Calculated properties

According to DFT (PBEsol), TaNb2VO10 (Pm) (-2% uniaxial strain along [010]) has a calculated bandgap energy of 1.54 eV.
According to HSE06@PBE, Mg2LaTaO6 (R-3) (-2% biaxial strain in the (0001) plane) has a calculated bandgap energy of 6.25 eV.
According to HSE06@PBE, NaI (P63/mmc) has a calculated bandgap energy of 4.48 eV. As measured, NaI (Fm-3m) has a band gap of 5.8 eV.
At the hybrid DFT (HSE06) level, SnGeSb2Te5 (R3m) (-3.6% biaxial strain in the (0001) plane) shows a calculated bandgap energy of 0.00 eV.
According to vdW-DF-C09, the Ag-Cu-In compound AgCuIn4 (I422) (+3% [001] uniaxial strain, lateral dimensions fixed) has a calculated bandgap energy of 0.00 eV.
At the DFT (r2SCAN) level, SiGe (P-6m2) (-1.5% biaxial strain in the (10-10) plane) shows a calculated bandgap energy of 0.36 eV. Measurements on Si0.5Ge0.5 (alloy, amorphous) find an optical gap of 1.43 eV (film, hydrogenated a-Si,Ge:H, about 50 at.% Ge, magnetron sputtered, Tauc plot).
According to GLLB-SC, Ag5PS4Cl2 (Amm2) (+0.8% biaxial strain in the (010) plane) has a calculated bandgap energy of 2.54 eV. As measured, unstrained Ag5PS4Cl2 (Amm2) has an optical gap of 2.71 eV (at room temperature, by diffuse reflectance).
According to r²SCAN+rVV10, ordered In0.5Ga0.5S0.125Se0.875 (Pm) (+2.4% [010] uniaxial strain) has a calculated bandgap energy of 0.74 eV.
According to GW (G0W0 from PBE), wurtzite GaAs (P63mc) has a calculated bandgap energy of 0.57 eV. In experiments on GaAs (phase not stated), the band gap is 1.43 eV (near room temperature).
According to HSE06@PBE, Ga5AlAs6 (gallium aluminum arsenide) (Cm) (biaxial ε_∥ = +1.5%, (001) plane) (remark: doubtful: a single step from semilocal orbitals may not be sound here) has a calculated bandgap energy of 0.68 eV.
At the HSE06@PBE level, Cd4Te3Se (P-43m) (+5.4% shear strain between [001] and [110]) shows a calculated bandgap energy of 1.16 eV.
At the DFT (PBE) level, Cu3In2GaSe6 (copper indium gallium selenide) (P-4m2) (biaxial ε_∥ = -0.5%, (001) plane) shows a calculated bandgap energy of 0.00 eV.
According to GW (G0W0 from PBE), zinc-blende AlAs has a calculated bandgap energy of 2.04 eV. As measured, it has a band gap of 2.16 eV (cubic, indirect).
According to vdW-DF-cx, LiTi3S6 (P-3m1) (+1% biaxial strain in the (0001) plane) has a calculated bandgap energy of 0.00 eV.
At the GW (G0W0 from PBE) level, fluorite-type SrCl2 (Fm-3m) (biaxial ε_∥ = +1%, (001) plane) shows a calculated bandgap energy of 7.51 eV. In the lab, unstrained SrCl2 (Fm-3m) shows a band gap of 7.5 eV (Cl K and L2).
According to PBE0@PBE, ordered CsCl0.6Br0.4 (Cmmm) (-1% [010] uniaxial strain) has a calculated bandgap energy of 6.88 eV.
According to HSE06@PBE, Pb2ZrSnO6 (Amm2) has a calculated bandgap energy of 3.40 eV.
According to DFT-LDA, beta-Mo2N has a calculated bandgap energy of 0.00 eV. Measurements on Mo2N (phase not stated) find a band gap of 0 eV (a metal, no gap).
According to HSE06@PBE, CuAu-ordered Ga0.5Al0.5N (-1.5% [001] uniaxial strain) has a calculated bandgap energy of 4.01 eV.
At the DFT (PBE) level, CoPtNi2Si4 (Pm) (+1.6% uniaxial strain along [100]) shows a calculated bandgap energy of 0.00 eV.
At the DFT (PBE) level, PdNiGe (palladium nickel germanide) (P3m1) (biaxial ε_∥ = +1.6%, (0001) plane) shows a calculated bandgap energy of 0.00 eV.
At the PW91+SOC level, the Ti-Ni compound TiNi (P-6m2) (under an applied pressure of 7.5 GPa) shows a calculated bandgap energy of 0.00 eV. Experimentally, TiNi (phase not stated) at ambient pressure has a band gap of 0 eV (metallic, no gap).
At the r²SCAN+rVV10 level, Pt7NiGeSi7 (Pm) shows a calculated bandgap energy of 0.00 eV.
According to r²SCAN+rVV10, the Pd-Hg compound Pd5Hg (P3m1) has a calculated bandgap energy of 0.00 eV.
According to DFT (PBE), Mg2Sn2As3 (magnesium tin arsenide) (R3m) has a calculated bandgap energy of 0.00 eV.
According to vdW-DF-C09, HfTaSi2O8 (C2/m) has a calculated bandgap energy of 0.00 eV.
At the BLYP level, the Ni-Fe compound Ni3Fe (Fm-3m) shows a calculated bandgap energy of 0.00 eV.
At the hybrid DFT (HSE06) level, ordered Ta0.5Nb0.5P2 (Cm) (+3.6% [100] uniaxial strain) (remark: doubtful: the step to a band edge, which was taken from another method's bands, may not hold here) shows a calculated bandgap energy of 0.00 eV.
At the DFT (r2SCAN) level, Ni6GeSi (P4/mmm) (+2% uniaxial strain along [001]) shows a calculated bandgap energy of 0.00 eV.
At the PBE+D3(BJ) level, GeS2 (P42/nmc) shows a calculated bandgap energy of 1.04 eV. In the lab, GeS2 (amorphous) shows an optical gap of 3.2 eV (298 K, approximate).
At the PBE+D3(BJ) level, Zr2Pd3AlCl2 (zirconium palladium aluminum chloride) (I-4m2) (lattice fixed to that of Ti2Pd3AlCl2) shows a calculated bandgap energy of 0.00 eV.
At the MS2 level, ZrTiPt2Si4 (Pm) (+0.75% biaxial strain in the (010) plane) shows a calculated bandgap energy of 0.00 eV.